Calculated properties

crystal  symmetry  measured  functional  volume [Å³ per atom]
Ca2CrOsO6  R-3  -  r2SCAN+rVV10  11.1
Cs2SiF6  Fm-3m  volume = 19.52 Å³/atom (diffraction)  DFT-r2SCAN  19.5